Calculated properties

Experimentally, ThN (Fm-3m) has a volume of 17.07 Å³/atom (diffraction). Calculations on rock-salt ThN in Fm-3m with LAK yield a mean atomic volume of 18 Å3/atom.

Experimentally, KFeO2 (Pbca) has a volume of 15.55 Å³/atom (diffraction). Calculations on potassium ferrite in No. 61 with optB88-vdW yield a mean atomic volume of 15 Å3/atom.

As measured, LaSe (Fm-3m) has a volume of 27.65 Å³/atom (diffraction). Calculations on rock-salt lanthanum monoselenide with PBE+D3 yield a mean atomic volume of 27 Å3/atom.

With HSEsol, we obtain for Sc2Al in P63/mmc a mean atomic volume of 21 Å3/atom.